Computed values

compound  symmetry  experiment  functional  result
trigonal VSi3C4  P3m1  -  PET-OMAD-S (machine-learned potential)  shear modulus (VRH average) 122.8 GPa; Young's modulus (Voigt–Reuss–Hill average) 308.7 GPa; C11 410.1 GPa; C12 115.8 GPa; C13 98.29 GPa; C33 456.1 GPa
zinc-blende gallium antimonide  -  shear modulus = 34.2 GPa (isotropic average of measured elastic constants), Young's modulus = 76 GPa (sphalerite), C11 = 88.5 GPa (single crystal, 298 K, adiabatic), C12 = 40.4 GPa (cubic, 298 K), C44 = 43.24 GPa (single crystal, 293 K, ultrasonic)  PBEsol+D3(BJ)  shear modulus (VRH average) 32.05 GPa; Young's modulus (Voigt–Reuss–Hill average) 81.11 GPa; C11 87.25 GPa; C12 42.89 GPa; C44 41.01 GPa